Q: What does PBE0 give for Pb3STe2 (I4/mmm)?
A: The calculated min. direct gap is 1.365 eV.

Task: estimate the HSE06@PBE result for NaInI2O6 (Pc) (-0.75% biaxial strain in the (001) plane).
Answer: calculated min. direct gap 1.897 eV

Task: estimate the rSCAN result for β-trisilicon tetranitride (under 5 GPa pressure).
Answer: calculated min. direct gap 5.292 eV
In the lab, Si3N4 (cubic spinel, Fd-3m) at ambient pressure shows a band gap of 4.8 eV (powder, soft X-ray absorption and emission spectroscopy).

Q: What does PBE+D3 give for Al3Ga2P5 (C2, #5) (constrained to the Ga2Al3As5 lattice)?
A: The calculated min. direct gap is 1.758 eV.